First-principles data

According to r2SCAN, a (100)-oriented monoclinic hafnium zirconium carbide Hf2Zr3C5 surface (space group C2/m, #12) (9.5 Å thick film) has a work function of 3.51 eV.

According to PBEsol, monoclinic Cu-Ni-Pd compound Cu2Ni3Pd2 (space group Cm, #8) has an average volume per atom of 11.9 Å³ per atom.

At the WC level, orthorhombic manganese tungsten oxide MnWO4 (space group Cmcm, #63) (remark: not the ground state) shows a maximum local spin moment of 4.370 Bohr magnetons. Measurements on MnWO4 (wolframite, monoclinic P2/c) find an ordered moment of 4.5 μB (for Mn, 9 K, neutron diffraction).

According to HSE06, a (11-20)-oriented rhombohedral rubidium palladium fluoride RbPdF6 surface (space group R-3m, #166) (11.6 Å thick film) (remark: doubtful: it includes the strain energy of another functional's geometry) has a surface formation energy of 0.01 J/m^2.

At the HSE06 level, a neutral Se monovacancy (site 1 of 3) in a sheet of zirconium tin selenide ZrSnSe4 (36-atom simulation cell) (remark: doubtful: the run may have ended in a false, metastable or unconverged electronic or spin state) shows a work function of 5.04 eV.

According to mBEEF, Ag replacing Pd (next to 4 Cu, 4 In and 3 Ni) in trigonal Pd-Ni-Cu-In compound PdNiCuIn2 (space group P3m1, #156) (x_Ag = 16.7%) has a N(E) within ~0.4 eV of E_F of 0.464 states/eV per atom.

At the HSE06 level, Cl replacing Se in tetragonal lanthanum palladium selenide LaPd4Se2 (space group P4_2/mnm, #136) (1 out of 8) shows a substitutional energy of 0.65 eV.

At the PBEsol level, the (010) surface of Mg4La2PtCu (space group Amm2) (8.7 Å film) (remark: doubtful) shows a N(E) within ~0.2 eV of E_F of 0.710 states/eV per atom.